First-principles data

Compound & Space group & Functional & Volume [Å³ per atom] & observed \\
\hline
Li$_2$AuGe & F$\bar{4}$3m & r2SCAN & 14.7 & volume = 14.68 Å³/atom (diffraction) \\